First-principles data

compound & space group & case & method & remark & result & experimental value \\
\hline
Ag$_2$Al$_2$TeSe$_3$ & Pm, monoclinic & - & PET-MAD-S 1.6 (machine-learned potential) & - & bulk modulus 47 GPa & - \\
Lu4N2S2Se & C2/m & - & DFT (PBEsol) & - & formation energy -1.91 eV per atom & - \\
AgZr$_2$Au$_3$ & P4/mmm, tetragonal & - & r2SCAN-L & - & volume 19.4 Å³ per atom & - \\
RuCo2Ni2 & R-3m & +0.8% biaxial strain in the (0001) plane & DFT (PBEsol) & - & magnetic moment 0.84 μB per atom & - \\
Cd$_3$Zn$_3$SeTe$_5$ & P3m1, trigonal & external pressure of 1 GPa & PET-MAD-S 1.6 (machine-learned potential) & without LO-TO splitting & highest zone-center phonon 222 cm⁻¹ & - \\
TaVMoRu & F-43m, cubic & - & SCAN & - & calculated band gap 0.00 eV & - \\
BaSrPdZn & R3m, rhombohedral & - & DFT (r2SCAN) & - & density 4.615 g/cm³; mean distance to the nearest neighbour 2.958 Å; lattice constant a 4.495 Å; lattice constant c 24.47 Å; mean distance from the Zn site to its 3 nearest neighbours 2.595 Å & - \\
SrCaAuAs & F-43m, cubic & - & DFT (r2SCAN) & - & calculated smallest direct gap 0.876 eV & - \\
double perovskite Ba$_2$ScSbO$_6$ & - & - & HISS+SOC & - & calculated smallest direct gap 6.764 eV & band gap = 4.2 eV (powder, diffuse reflectance) \\
Y$_3$C & R-3c, rhombohedral & - & vdW-DF-cx & - & volume 24.0 Å³ per atom & - \\
SrIn2H2 & P-3m1 & - & revTPSS & - & density of states within about 0.2 eV of the Fermi level 0.056 states/eV per atom & - \\
TiGeO$_4$ & Cmmm, orthorhombic & - & DFT (LDA) & - & calculated band gap 1.22 eV & - \\
zinc monoselenide (ZnSe) & Cm, monoclinic & - & DFT (r2SCAN) & - & volume 22.7 Å³ per atom & ZnSe (F-43m): volume = 22.55 Å³/atom (diffraction) \\
lanthanum orthotantalate (LaTaO$_4$) & P2/c, monoclinic & - & DFT (PBEsol) & - & calculated band gap 3.91 eV & - \\
tetragonal zircon bismuth vanadium tetraoxide & - & - & DFT (r2SCAN) & - & lowest optical phonon at the zone centre (negative if imaginary) 68.20 cm⁻¹; mean lattice thermal conductivity at 300 K 2.234 W/(m K); lattice thermal conductivity across the c axis at 300 K 1.887 W/(m K); lattice thermal conductivity along the c axis at 300 K 2.929 W/(m K); mean lattice thermal conductivity at 300 K with a single isotope of each element 2.235 W/(m K) & BiVO4 (C2/c): thermal conductivity = 1.74 W/(m K) (polycrystal, 96% dense, 295 K, laser flash diffusivity with DSC heat capacity) \\
NiCu3 & I4/mmm & - & DFT (r2SCAN) & - & formation energy 0.03 eV per atom & - \\